Benchmark for NdP5O14 (P21/c)

Volume. Calculations give 12.97 Å³/atom with r²SCAN. Experiment gives 12.82 Å³/atom (250 K, diffraction) and 12.80 Å³/atom (120 K, diffraction).

Density. Calculations give 3.35 g/cm³ with r²SCAN. In the lab it is 3.5 g/cm³ (monoclinic I), 3.408 g/cm³ (single crystal) and 3.37 g/cm³ (monoclinic I, from lattice constants).